Computed values

Calculations on Nb$_{2}$O$_{15}$Pb$_{2}$Se$_{4}$ (C2/c) with r2SCAN+D4 yield a V/N of 15.5 A^3/atom. Experiment gives it a volume of 15.45 Å³/atom (293 K, diffraction).
With r2SCAN+D4, we obtain for PRe$_{2}$ (Pnma) a C33 of 537 GPa, a C44 of 228 GPa and a C66 of 192 GPa.
With BEEF-vdW, we obtain for NaP$_{2}$S$_{6}$Sm (P2$_{1}$/c) a V/N of 23.0 A^3/atom. In experiments on it, the volume is 21.80 Å³/atom (diffraction).
Calculations on AuEuSb (P6$_{3}$/mmc) with HSE06+D3 yield a θ$_{D}$ of 224 K.
Calculations on tetragonal bismuth oxide bromide (P4/nmm) with BEEF-vdW yield a V/N of 23.7 A^3/atom. As measured, BiOBr (P4/nmm) has a volume of 20.64 Å³/atom (diffraction).
With DFT (r2SCAN), we obtain for KNb3O8 (Cmcm) (remark: the highest of several in any direction) a zone-center LO phonon frequency of 1000 cm-1.
With HSE06+D3, we obtain for Ag3VO4 (C2/c) a computed E$_{g}$ (direct) of 2.51 eV.
Calculations on N$_{3}$PZn$_{2}$ (Cmc2$_{1}$) with DFT (PBE) yield a heat of formation of -0.35 eV atom⁻¹.